DSH gives Na2ClBr (R-3m) a theoretical smallest direct gap of 7.310 eV.

HSE06+D3(BJ) gives 1T-TiS<sub>2</sub> (#164) (remark: without LO-TO splitting) a highest zone-center phonon of 415 cm-1.

r2SCAN gives VSn (#166) a volume of 17.9 Å³/atom.

HSE06 gives Mg<sub>2</sub>CdZn<sub>2</sub>S<sub>5</sub> (#160) a volume of 22.1 Å³/atom.

PBEsol gives HfZrGeP (R3m) a resistivity times mean free path, ρλ (mean over directions) of 12.60 10⁻¹⁶ Ω m², a resistivity times mean free path, ρλ (in the basal plane) of 14.85 10⁻¹⁶ Ω m², a resistivity times mean free path, ρλ (along c) of 9.673 10⁻¹⁶ Ω m², a Poisson's ratio (Hill average) of 0.362, a longitudinal speed of sound in a polycrystal of 4.723 km/s and a transverse speed of sound in a polycrystal of 2.193 km/s.

GW (G₀W₀@HSE06) gives W<sub>2</sub>CrSe<sub>4</sub>Te<sub>2</sub> (#156) (-2.4% uniaxial strain along [0001]) (remark: not the ground state; doubtful: the differences between the cells may be largely numerical noise or rounding) a theoretical smallest direct gap of 1.083 eV.

Measurements on ReO3 (Pm-3m) find a volume of 13.02 Å³/atom (diffraction). PBEsol predicts that ReO<sub>3</sub> (#123) has a volume of 13.1 Å³/atom.

PBEsol gives V<sub>3</sub>Mo (#71) (remark: without LO-TO splitting) a highest zone-center phonon of 294 cm-1.